Computed values

DFT-PBEsol predicts that tetragonal HfTiW4N2 (P4mm) (1 + 1 superlattice) has a computed band-gap energy of 0.0 eV. DFT (r2SCAN) gives trigonal AgPtB (P-3m1) (4 + 4 superlattice) a computed band-gap energy of 0.0 eV. DFT (LDA) predicts that orthorhombic Cd2HgSe2Te (Imm2) (remark: doubtful: it includes the strain energy of another functional's geometry) has a ΔHf of -0.4 eV atom⁻¹. AFQMC predicts that cubic CaSiO3 perovskite (Pm-3m) has a mean atomic volume of 9 Å^3/atom. In the lab, CaSiO3 (P-1) shows a volume of 13.23 Å³/atom (diffraction). DFT (r2SCAN) gives orthorhombic AgSb (Pmma) a n(193 nm) of 0.932 and an imaginary refractive index (193 nm) of 1.888. hybrid DFT (HSE06) gives tetragonal CaCdO2 (P4/nmm) (2 + 2 superlattice) a computed band-gap energy of 2.5 eV. In experiments on Cd0.5Ca0.5O (alloy, Fm-3m), the optical gap is 2.83 eV. DFT-PBEsol gives LiTaFeSn (F-43m) a ΔHf of -0.2 eV atom⁻¹. SCAN predicts that tetragonal MgCdTeSe (P4/mmm) (1 + 1 superlattice) has a density of states N(E) averaged over approximately EF ± 0.4 eV of 0.166 states/eV per atom. DFT (r2SCAN) predicts that orthorhombic Hf4ZrTiN2 (Cmmm) (2 + 2 superlattice) has a density of 10.72 g/cm³, an average nearest-neighbour interatomic distance of 2.207 Å, a lattice parameter a of 4.752 Å, a cell parameter along the b axis of 9.088 Å, a c of 12.64 Å and an avg. distance from Zr to its 2 NNs of 2.376 Å. HISS gives Cs2Al2BiAsH2 (P3m1) (2 + 2 superlattice) a mean atomic volume of 27 Å^3/atom. DFT (r2SCAN) gives monoclinic Hf2CoNi (P21/m) a density of states N(E) averaged over approximately EF ± 0.4 eV of 0.711 states/eV per atom. hybrid DFT (HSE06) gives trigonal Ti2SeS (P-3m1) (4 + 4 superlattice) a density of states N(E) averaged over approximately EF ± 0.4 eV of 0.399 states/eV per atom. DFT (LDA) predicts that hexagonal Ba2Co3Rh3Pb4 (P6/mmm) (1 + 1 superlattice) (remark: doubtful) has a net magnetic moment μ of 0.1 μB per atom. DFT-PBEsol gives cubic NbCoSi (F-43m) a birefringence n∥ − n⊥ relative to the optic axis of 0.000. PET-OMAD-S (machine-learned potential) predicts that monoclinic MgZn3Hg2Te2Se4 (Cm) has a mean atomic volume of 27 Å^3/atom. DFT-PBEsol gives monoclinic In2Ga2PN2Sb (C2) (1 + 1 superlattice) a ΔHf of -0.1 eV atom⁻¹. optB88-vdW predicts that monoclinic Zn2GaAl (C2/m) (remark: doubtful: it includes the strain energy of another functional's geometry) has a ΔHf of 0.1 eV atom⁻¹. PET-OMat-S (machine-learned potential) predicts that orthorhombic SnGeSi2C2 (Pmm2) (2 + 2 superlattice) has a ΔHf of 0.5 eV atom⁻¹. hybrid DFT (HSE06) gives orthorhombic YNiPtB2C (Cmme) (1 + 1 superlattice) a density of states N(E) averaged over approximately EF ± 0.4 eV of 0.300 states/eV per atom. DFT (r2SCAN) gives TaTiW2 (Pmma) (2 + 2 superlattice) a mean atomic volume of 16 Å^3/atom. rev-vdW-DF2 predicts that trigonal MnSeS (P3m1) (3 + 3 superlattice) has a net magnetic moment μ of 0.9 μB per atom. PET-MAD-S 1.6 (machine-learned potential) predicts that trigonal AlGaN2 (P3m1) (2 + 2 superlattice) has a bulk modulus K of 193 GPa. DFT-PBEsol gives A15 Cr3Pt a ΔHf of 0.0 eV atom⁻¹. DFT (r2SCAN) gives cubic MnCo2 (Fd-3m) a net magnetic moment μ of 2.5 μB per atom.